Computed values

compound  space group  method  electronic contribution to the dielectric constant from r2SCAN  experimental value
BrSb<sub>2</sub>Te  R-3m, no. 166  r2SCAN  16.35  -
AgMgGaTe3  Cm  r2SCAN  7.96  -
O<sub>6</sub>Si<sub>2</sub>Ti  C2/c, no. 15  r2SCAN  3.39  -
chalcopyrite CuAlS2  I-42d  r2SCAN  6.01  -
O<sub>8</sub>SiZr<sub>3</sub>  I-42m, no. 121  r2SCAN  4.62  -
tantalum niobium oxide (TaNbO<sub>4</sub>)  C2/m, no. 12  r2SCAN  8.36  -
hafnium zirconium oxide (Hf<sub>3</sub>ZrO<sub>8</sub>)  I-42m, no. 121  r2SCAN  4.81  -
GeHg<sub>3</sub>O<sub>4</sub>  P1, no. 1  r2SCAN  5.25  -
Ag<sub>2</sub>Br<sub>2</sub>Cl<sub>2</sub>Zn  Pmn2<sub>1</sub>, no. 31  r2SCAN  3.67  -
calcium beryllium oxide (Ca<sub>12</sub>Be<sub>17</sub>O<sub>29</sub>)  F-43m, no. 216  r2SCAN  2.77  -
stannite CuInSe<sub>4</sub>Zn<sub>2</sub>  -  r2SCAN  8.10  -
strontium cadmium oxide (SrCd<sub>2</sub>O<sub>3</sub>)  Cmcm, no. 63  r2SCAN  4.30  -
beryllium telluride (BeTe)  F-43m, no. 216  r2SCAN  6.87  electronic permittivity = 6.9
BaSrY4O8  Pmc21  r2SCAN  3.93  -
barium strontium titanium oxide (BaSr<sub>2</sub>Ti<sub>2</sub>O<sub>7</sub>)  I4/mmm, no. 139  r2SCAN  5.01  -
GeSe<sub>4</sub>Zn<sub>2</sub>  I-42m, no. 121  r2SCAN  6.81  -